Computed values

| Formula | Space group | Case | Theory | Remark | Result | experimental value |
|---|---|---|---|---|---|---|
| GaIn2AsSb2 | P-4m2, tetragonal | P = 2 GPa | PBEsol | - | lowest zone-center optical phonon frequency (negative if imaginary) 30.30 1/cm | - |
| GaAgZn2Ba | I4mm, tetragonal | - | PET-OMAD-S (machine-learned potential) | - | E_form -0.25 eV/atom | - |
| Ni5Co | P4/mmm, tetragonal | - | LDA | - | net magnetic moment μ 0.78 Bohr magnetons per atom | - |
| CuPt2Ir | Pmmm, orthorhombic | - | HSE06 | without LO-TO splitting | ω_max(Γ) 204 1/cm | - |
| L21 SnPd2Y | - | - | r2SCAN | - | density 9.075 g/cc; mean nearest-neighbour (NN) spacing 2.923 Å; lattice constant a 6.751 Å; mean distance d_avg of the 14 nearest atoms from the Pd site 3.117 Å | a = 6.719 Å (diffraction) |
| K2NiF4-type Ca2SiO4 | I4/mmm, tetragonal | - | HSE06+BSE | - | real part of the complex refractive index at 589 nm with excitonic effects 1.877 | Ca2SiO4 (β (larnite), P21/c): refractive index 1.715 (at 589 nm) |
| PbMgCd2Zn2Se6 | Cm | - | PBEsol | - | electron effective mass 0.30 m_0 | - |
| RbPBr6 | C2/m, monoclinic | biaxially strained by +3% in the (001) plane, cell otherwise fixed | HSE06 | - | mean nearest-neighbour (NN) spacing 2.516 Å; d_min(Br–first shell) 2.332 Å; longest center-to-vertex distance in the Br coordination polyhedron 2.359 Å | - |
| InSnRbBr4Cl2 | C2, monoclinic | - | r2SCAN | without LO-TO splitting | ω_max(Γ) 233 1/cm | - |
| AgIrS2 | P-3m1 | - | GAM | - | cell volume per atom 18.6 Å^3/atom | - |
| V3Mo2Rh | P4/mmm | on the lattice of Ta3Mo2Rh | LDA | - | mean density of states in a window of roughly ±0.2 eV centred on E_F 0.984 states/eV per atom | - |
| Ga4InN2As3 | R3m, rhombohedral | P = 1.5 GPa | r2SCAN+D3(BJ) | - | cell volume per atom 18.4 Å^3/atom | - |
| ZnReNb2 | P4/mmm, tetragonal | - | HSEsol | - | mean density of states in a window of roughly ±0.2 eV centred on E_F 0.536 states/eV per atom; average Fermi velocity 4.336 10⁵ m/s; Hill shear modulus 76.89 GPa; E_VRH 205.7 GPa; elastic stiffness constant C11 338.3 GPa; elastic stiffness constant C12 162.4 GPa | - |
| V2ZnO6 | Amm2, orthorhombic | +2% equibiaxial strain in (001) | r2SCAN | without LO-TO splitting | ω_max(Γ) 1080 1/cm | unstrained V2ZnO6 (C2/m): highest zone-centre phonon 914 cm⁻¹ (powder, Raman) |
| SnMgCuAgTe4 | I-4, tetragonal | - | PBEsol | - | lowest zone-center optical phonon frequency (negative if imaginary) 33.91 1/cm | - |
| Zn2SnGeN4 | I-4 | +1% uniaxial strain along [001] | r2SCAN | - | average strain perpendicular to the loading direction -0.378 % | - |
| NbTa2Si2 | P4/mbm, tetragonal | - | PBEsol | - | mean density of states in a window of roughly ±0.2 eV centred on E_F 0.610 states/eV per atom | - |
| NbTiHfN3 | I4mm, tetragonal | - | r2SCAN | - | mean density of states in a window of roughly ±0.2 eV centred on E_F 0.339 states/eV per atom; ħω_p (directional average) 7.141 eV; ħω_p,ab 8.644 eV; free-carrier plasma energy in the c direction 1.880 eV; (ρλ)_avg over directions 8.065 10⁻¹⁶ Ω m²; ab-plane ρ × λ 5.550 10⁻¹⁶ Ω m² | - |
| Ni3Sb | I4/mmm, tetragonal | - | HSE06 | - | bulk modulus 187 GPa | - |
| Rb2TeBr4 | I4/mmm | - | LDA | doubtful | electron effective mass 0.55 m_0 | - |
| ZrO2 | P42/nmc, tetragonal | under uniaxial strain of +2% in the [001] direction, other dimensions fixed | GLLB-SC | - | calculated E_gap 7.31 eV | unstrained ZrO2 (tetragonal, P42/nmc): band gap 5.8 eV |
| ScRuNiGa | F-43m | - | r2SCAN | - | lowest zone-center optical phonon frequency (negative if imaginary) 188.9 1/cm | - |
| BaIrBr6 | R-3m | - | PBEsol | - | elastic stiffness constant C33 68.11 GPa; elastic stiffness constant C44 19.87 GPa; Poisson's ratio (Voigt–Reuss–Hill average) 0.329; longitudinal sound velocity v_l (polycrystalline) 2.554 km/s; transverse elastic wave velocity in the polycrystal 1.289 km/s; θ_D from elastic constants 140.3 K | - |
| Al2Na2P2S | C2/m, monoclinic | - | PBEsol | - | Hill shear modulus 21.96 GPa; E_VRH 55.27 GPa; Poisson's ratio (Voigt–Reuss–Hill average) 0.258; longitudinal sound velocity v_l (polycrystalline) 5.569 km/s; transverse elastic wave velocity in the polycrystal 3.180 km/s | - |